1. NiPtW [Imm2], (010) surface plane, film 9.4 angstroms in thickness: PBE work function 4.9 eV
2. InN<sub>2</sub>Sc [C2/m], (100) surface plane, film 14.5 angstroms in thickness: PBE work function 3.9 eV
3. NbSi<sub>6</sub>W<sub>2</sub> [C2/m], (100) surface plane, film 11.9 angstroms in thickness: PBE work function 4.8 eV
4. MoGeSi [Pnma], (100) surface, 12.4 Å film: PBEsol work function 5.0 eV
5. marcasite LiO2 [Pnnm], (001) surface, 6.6 Å film: PBE work function 4.9 eV
6. Be<sub>3</sub>Mn [Pm-3m], (111) surface plane, film 5.6 angstroms in thickness: LDA (remark: doubtful) work function 5.3 eV
7. B<sub>4</sub>Co<sub>2</sub>Mo, (001) film, ~12 Å thick, outermost Co replaced by Mn: LDA (remark: doubtful) work function 5.0 eV
8. CrN<sub>5</sub>Zr<sub>4</sub> [Immm], (010) surface plane, film 4.5 angstroms in thickness: HSE06 (remark: doubtful: this k-mesh is coarse for a metal) work function 2.6 eV
9. HfSTe [P3m1], sheet, 1 layer: LDA (remark: doubtful) work function 5.0 eV
10. Se<sub>4</sub>SnTa [P2/m], sheet, layer number N = 1: vdW-DF-C09 work function 5.6 eV
11. lanthanum hexaboride [Pm-3m], (111) surface plane, film 7.2 angstroms in thickness: LDA work function 4.6 eV [measured: work function = 2.8 eV (single crystal, (111) face, 300 K, field-emission retarding potential)]
12. titanium(IV) carbide [P6<sub>3</sub>/mmc], (10-10) surface plane, film 6.2 angstroms in thickness: PBEsol work function 3.7 eV [measured: TiC (Fm-3m): work function = 3.35 eV (effective Richardson value, thermionic emission)]